Calculated properties

compound	space group	system	theory	remark	result
Sc1 Te2	P-3m1, trigonal	-	r²SCAN+D4	-	magnetic moment 0.00 μB per atom
Pt3Ge2	Cmcm	-	DFT-r2SCAN	-	bulk elastic modulus 188 GPa
Ba1 Os1 Sc2	P4/nmm, tetragonal	-	a learned potential, on a structure that the potential relaxed and DFT didn't	-	mean atomic volume of the structure optimised with a machine-learned potential and not with DFT 32.70 Å^3/atom; MLIP formation energy (MLIP-relaxed structure, no DFT relaxation) -0.133 eV atom⁻¹; MLP-predicted formation energy with respect to competing phases for a structure relaxed by the MLP only, without DFT 152 meV per atom
Al1 Ge1 Zn1 Zr1	Pmmm, orthorhombic	-	DFT-r2SCAN	-	ΔH_f -0.39 eV atom⁻¹
I1 In1 K2 O6	Fm-3m, cubic	-	DFT-HSE06	-	theoretical band gap E_g 0.97 eV
Ba2PbSi2O6(SO4)	Pnma	neutral O vacancy	DFT-r2SCAN	-	change in net magnetic moment per vacancy 0.00 Bohr magnetons
Al3 Er1 Ir2	P6/mmm, hexagonal	-	DFT-r2SCAN	-	bulk elastic modulus 155 GPa
CaLuYO4	Pnma	-	PBEsol ΔSCF, scaled to measurement	-	estimated lowest 4f→5d absorption energy of Ce³⁺ 2.40 eV
Ca3P2 (calcium phosphide)	C2/m, monoclinic	-	DFT-HSE06	-	theoretical minimum direct energy gap 2.58 eV
Cu5 Rb2 Te5	Cmcm, orthorhombic	-	DFT-r2SCAN	-	ΔH_f -0.43 eV atom⁻¹
Zr5Ge4	P41212	(211) surface	DFT-r2SCAN	-	surface energy 1.82 J m⁻²
Ca10 Co1 Cr9 O40	I-4m2, tetragonal	-	r²SCAN+U	the magnetic order is undecided	magnetic moment 0.05 μB per atom
Na2ZnSiO4	Pc	-	DFT-r2SCAN	-	ΔH_f -2.35 eV atom⁻¹
Al3 La3 Lu2 O12	Ia-3d, cubic	(110) face	DFT-r2SCAN	perhaps lowered by a distortion	surface energy 2.15 J m⁻²
CuZnTe2	R3m	-	optB86b-vdW	-	ΔH_f -0.18 eV atom⁻¹
Al2 Se1 Te2	Cmc21, orthorhombic	-	r²SCAN+rVV10	-	cell volume per atom 29.9 Å^3/atom